compound	space group	system	theory	remark	static permittivity	lab value
zinc-blende AlAs	F-43m	-	r2SCAN	-	10.2	static permittivity 10.06 (zincblende)
cesium rubidium fluoride Cs$_2$RbF$_3$	I4/mmm	-	PBE	-	10.7	-
ordered Ge$_{0.5}$Si$_{2.5}$N$_4$	Pm	-2.4% biaxial strain parallel to (100)	PBEsol	-	8.5	-
NaCl-type NaBr	-	-	PBE+D3(BJ)	-	6.1	static permittivity 6.29 (NaCl structure, 300 K)
half-Heusler ZrPdSn	-	-	PBEsol	doubtful	23.7	-
MgGeO$_3$	R32	-	PBE	-	12.2	MgGeO3 (Pbca): static permittivity 6.8 (polycrystal, microwave dielectric measurement)
defect chalcopyrite ZnIn$_2$Se$_4$	-	-	r2SCAN	-	10.1	-
ordered Sn$_{0.25}$Si$_{0.75}$C	P-43m	-	LDA	-	11.5	-
Mg3ZnO4	Cmmm	+2.4% biaxial strain in the (001) plane	PBEsol	-	15.0	-
rutile GeO$_2$	-	at a pressure of 3 GPa	PBEsol	-	13.4	GeO2 (P42/mnm) at ambient pressure: static permittivity 14.5 (single crystal, in the basal plane, infrared reflectance)
columbite TiO$_2$	-	-	PBEsol	-	67.6	TiO2 (tetragonal): static permittivity 100 (at 1 MHz)
wurtzite GaN	P6$_3$mc	-	PBEsol	-	10.5	static permittivity 9 (hexagonal, 298 K)
layered hexagonal ScN	-	under uniaxial strain of -3% in the [0001] direction	PBEsol	doubtful	22.5	ScN (Fm-3m): static permittivity 29.5 (film, spectroscopic ellipsometry)
MgZnO2	R-3m	-1% biaxial strain in the (0001) plane	PBE	-	17.0	-
cubic RbCdF$_3$	Pm-3m	+0.75% [001]/[110] shear strain	PBEsol	-	17.6	-
ordered Sc$_{0.5}$In$_{0.5}$N	P-3m1	under uniaxial strain of +1.2% in the [0001] direction	PBE	doubtful	50.4	-
Al$_6$P$_5$As	P3m1	+2% (0001) biaxial strain, out-of-plane dimension fixed	PBEsol	-	11.0	-
β-SiC	-	+3% biaxial strain parallel to (111)	RPBE	-	10.7	unstrained SiC (3C, F-43m): static permittivity 9.7 (300 K)
Se	P3121	+1.5% biaxial strain in the (0001) plane	PBE+D3(BJ)	doubtful	22.6	unstrained Se (trigonal, P3121): static permittivity 8.5
hexagonal ZnSe	-	+2% (0001) biaxial strain, out-of-plane dimension fixed	PBE	doubtful	11.2	unstrained ZnSe (cubic, F-43m): static permittivity 9.1 (300 K)
GeSi$_5$C$_6$	P3m1	-	PBEsol	-	10.6	-
cadmium chloride CdCl$_2$	P-3m1	-	PBE+D3(BJ)	-	7.1	-
ordered AlP$_{0.25}$As$_{0.75}$	Pmm2	-	PBEsol	doubtful	11.3	-
ordered Ge$_{0.5}$Si$_{0.5}$O$_2$	P-42$_1$m	-	PBEsol	-	12.4	-